Calculated properties

As1 Zr2 (I4/mmm) by mTASK -> electronic DOS in a window of about ±0.2 eV centered on the Fermi energy 0.511 states/eV per atom
MgPt6Ga (P4/mmm) by GGA-PBEsol -> formation enthalpy -0.51 eV per atom
B4 Co3 Ir3 Sc2 (Cmmm) by WC (remark: doubtful: it includes the strain energy of another functional's geometry) -> enthalpy of mixing ΔH$_{mix}$ from the P6/mmm end members ScIr$_{3}$B$_{2}$ and ScCo$_{3}$B$_{2}$ 7.191 meV per atom
Ga2 In1 Se2 Te1 (P3m1), biaxially strained by +3.6% in the (0001) plane by r²SCAN+D3(BJ) (remark: without LO-TO splitting) -> ω$_{max}$(Γ) 278 cm⁻¹
Nb2 W5 (R$\bar{3}$m) by PET-OMAD-S (machine-learned potential) -> G$_{VRH}$ 95.08 GPa, VRH Young's modulus 253.2 GPa, elastic modulus C$_{11}$ 377.5 GPa, elastic modulus C$_{12}$ 187.4 GPa, elastic modulus C$_{13}$ 188.6 GPa, elastic modulus C$_{33}$ 369.9 GPa
Bi1 Ir1 Te1 (P2$_{1}$3) by r²SCAN -> formation enthalpy -0.28 eV per atom
FeNbO4 (Pnc2) by Hartree-Fock (remark: not the ground state) -> volume 11.0 Å³ per atom [observed: FeNbO4 (P2/c): volume 10.82 Å³/atom (diffraction)]
As1 Ba1 O6 Ru1 (P312) by HSE (remark: not the ground state) -> magnetic moment 0.33 μB per atom
MoIr2Cu (I4/mmm) by r²SCAN-L -> formation enthalpy -0.15 eV per atom
Rb1 Se4 Te1 Tl1 (Cm) by GGA-PBEsol -> bulk elastic modulus 23 GPa
Pt5 W1 (P2/m) by HSE -> volume 15.2 Å³ per atom
Hf4 Sn2 Ti1 Zr1 (I4/mmm) by r²SCAN -> formation enthalpy -0.27 eV per atom